Calculated properties

compound & space group & expt. & theory & result \\
\hline
BaSnO3 & R-3m & BaSnO3 (cubic perovskite, Pm-3m): smallest direct gap = 3.57 eV (single crystal, 300 K, STEM-EELS); BaSnO3 (perovskite, Pm-3m): band gap = 3.1 eV & HSE & theoretical direct gap E$_{g}$^dir 4.10 eV; bandgap calculated with spin–orbit coupling (SOC) 3.97 eV; theoretical lowest direct bandgap including spin-orbit interaction 4.09 eV \\
In2 K3 O6 Sc1 & C2/m, No. 12 & - & r²SCAN & average Bader volume per K atom 17.1 Å^3; average Bader volume per Sc atom 8.6 Å^3; average Bader volume per In atom 12.2 Å^3; average Bader volume per O atom 14.4 Å^3 \\